[DFT (PBEsol)] Bi1 Hf2 K1 O6 (Pmm2, No. 25) (remark: doubtful): mean electron effective mass = 1.29 m_e
[PET-OMat-S (machine-learned potential)] Cu1 Pd5 Sn6 (P-3m1, No. 164): volume = 20.5 Å³/atom
[DFT (PBE)] alpha-caustic soda (Cmcm, No. 63), at 3 GPa: longest distance from O to its first shell of neighbours = 0.973 Å, change in volume = -10.37 %
[DFT (PBEsol)] NiO (R-3m), +2.4% uniaxial strain along [0001]: largest spin moment on one atom = 1.264 μB, energy relative to the unstrained cell = 2.266 meV/atom, uniaxial stress, positive in tension = 3.602 GPa; vs experiment: unstrained NiO (rhombohedral, R-3m): ordered moment = 2 μB (for Ni, neutron diffraction)
[PBE+D3(BJ)] Se1 Te1 W1 (P6_3mc, No. 186), -2.25% biaxial strain in the (0001) plane: volume = 21.1 Å³/atom
[DFT (r2SCAN)] Hf1 O8 Si2 Ti1 (Pmmm, No. 47): lattice constant a = 2.887 Å, lattice constant b = 6.313 Å, lattice constant c = 6.403 Å, density = 5.841 g/cm³, mean distance to the nearest neighbour = 1.850 Å
[SevenNet-0 (machine-learned potential)] copper cobalt tin selenide (C2, No. 5): volume = 23.1 Å³/atom; vs experiment: Cu2CoSnSe4 (I-42m): volume = 22.72 Å³/atom (diffraction)
[SevenNet-0 (machine-learned potential)] SnO2 (I4/m): formation energy = -1.42 eV/atom; vs experiment: SnO2 (rutile, P42/mnm): formation enthalpy = -138.8 kcal/mol
[DFT (PBEsol)] Ga1 N3 Sc2 (P3m1, No. 156): density = 4.197 g/cm³, mean distance to the nearest neighbour = 2.019 Å, lattice constant a = 3.345 Å, lattice constant c = 8.234 Å, mean distance from the Sc site to its 4 nearest neighbours = 2.075 Å
[DFT (PBEsol)] CuPt-ordered GaAlAs2 (R3m, No. 160), +1.2% uniaxial strain along [0001] (remark: without LO-TO splitting): highest zone-center phonon frequency = 352 cm-1
[DFT (PBEsol)] Ca1 O6 Sr1 Ti2 (I-42m, No. 121) (remark: doubtful): mean electron effective mass = 0.80 m_e
[DFT (PBEsol)] Al3 La2 O9 Ti1 (Cmmm, No. 65), at 3 GPa: net magnetic moment = 0.07 μB/atom
[DFT (PBEsol)] Cl3 N1 Sr3 (Pm-3m, No. 221): hole mass (harmonic mean over directions) = 0.528 m_e, shear modulus (Hill average) = 29.24 GPa, Young's modulus (Hill average) = 72.58 GPa, elastic constant C11 = 110.3 GPa, elastic constant C12 = 14.99 GPa
[DFT (PBEsol)] BiGaS2Te (Imm2): formation energy = -0.25 eV/atom
[PET-MAD-S 1.6 (machine-learned potential)] hcp iridium (P6_3/mmc, No. 194), +2% biaxial strain in the (0001) plane: energy relative to the unstrained cell = 17.63 meV/atom, mean in-plane stress, positive in tension = 9.602 GPa
[GFN1-xTB (tight binding)] Ge1 N4 Si2 (P2_1/m, No. 11), +1.2% shear strain between [100] and [010]: calculated band gap = 3.69 eV